{"compound": "ScHf2Rh4Zn (10-10) surface", "space_group": "R-3m, No. 166", "system": "5.2 Å film", "method": "DFT (r2SCAN)", "calculated band-gap energy [eV]": 0.00}
{"compound": "ZrNb4Mn5 (101) surface", "space_group": "P4/mmm, No. 123", "system": "9.0 Å film", "method": "HSE12s", "calculated band-gap energy [eV]": 0.00}
{"compound": "Ta2CrS6", "space_group": "P-31m, No. 162", "method": "HSE06+D3(BJ)", "calculated band-gap energy [eV]": 0.00}
{"compound": "cubic Mg2Si", "measured": "band gap = 0.78 eV (optical indirect gap)", "method": "OFR2", "calculated band-gap energy [eV]": 0.30}
{"compound": "SrCaGe4O10", "space_group": "P1, No. 1", "method": "TASK", "calculated band-gap energy [eV]": 4.18}
{"compound": "CaPdZnGa (11-20) surface", "space_group": "R3m, No. 160", "system": "6.5 Å film", "method": "DFT (PBEsol)", "calculated band-gap energy [eV]": 0.00}
{"compound": "HfCrSi (010) surface", "space_group": "Pnma, No. 62", "system": "6.8 Å film", "method": "DFT (r2SCAN)", "calculated band-gap energy [eV]": 0.00}
{"compound": "NiCu5 (10-10) surface", "space_group": "P-3m1, No. 164", "system": "4.3 Å film", "method": "HISS", "calculated band-gap energy [eV]": 0.00}
{"compound": "RhNi2Te6", "space_group": "P-31m", "system": "(11-20) surface, 10.1 Å film", "method": "DFT (PBEsol)", "calculated band-gap energy [eV]": 0.00}
{"compound": "orthorhombic BaVS3", "method": "hybrid DFT (HSE06)", "remark": "doubtful", "calculated band-gap energy [eV]": 0.31}
{"compound": "Ti4CoZn3 (110) surface", "space_group": "P4/mmm, No. 123", "system": "4.3 Å film", "method": "HSEsol", "calculated band-gap energy [eV]": 0.00}
{"compound": "HfPo", "space_group": "Fm-3m, No. 225", "method": "r2SCAN+SOC", "calculated band-gap energy [eV]": 0.00}
{"compound": "GaAl2N3", "space_group": "Cc, No. 9", "measured": "GaAl2N3 (alloy, P63mc): band gap = 4.87 eV (film, optical transmittance and reflectance)", "method": "GW (G0W0 from HSE06)", "calculated band-gap energy [eV]": 5.07}
{"compound": "NpAs2", "space_group": "P4/nmm", "method": "hybrid DFT (HSE06)", "calculated band-gap energy [eV]": 0.00}
{"compound": "In3Ga2AsSb4", "space_group": "Imm2", "system": "(100) surface, 8.9 Å film", "method": "hybrid DFT (HSE06)", "calculated band-gap energy [eV]": 1.08}
{"compound": "ZrNbFe2Co2", "space_group": "Imm2", "method": "BLYP", "calculated band-gap energy [eV]": 0.00}
{"compound": "beta-Pu2O3", "method": "hybrid DFT (HSE06)", "remark": "doubtful", "calculated band-gap energy [eV]": 0.00}
{"compound": "Fe2Ir5Ni2 (100) surface", "space_group": "C2/m, No. 12", "system": "10.5 Å film", "method": "DFT (PBEsol)", "remark": "not the ground state", "calculated band-gap energy [eV]": 0.00}
{"compound": "YTi2Co2", "space_group": "I4/mmm, No. 139", "method": "r2SCAN+rVV10", "calculated band-gap energy [eV]": 0.00}
{"compound": "SiSe", "space_group": "Cmc2_1, No. 36", "system": "free-standing 2D crystal, 1 layer", "method": "r2SCAN+D3(BJ)", "calculated band-gap energy [eV]": 0.87}
{"compound": "LaAlO3", "space_group": "C2/c", "system": "(010) surface, 9.8 Å film", "measured": "bulk LaAlO3 (perovskite): band gap = 5.6 eV (d-state bandgap)", "method": "hybrid DFT (HSE06)", "calculated band-gap energy [eV]": 4.28}
{"compound": "InGaS2Se (010) surface", "space_group": "Cm, No. 8", "system": "7.6 Å film", "method": "r2SCAN+SOC", "calculated band-gap energy [eV]": 2.36}
{"compound": "MoRu2", "system": "(0001)-oriented film, about 13 Å thick", "method": "HSE12s", "calculated band-gap energy [eV]": 0.00}
{"compound": "Fe8Au", "space_group": "C2/m, No. 12", "method": "hybrid DFT (HSE06)", "calculated band-gap energy [eV]": 0.00}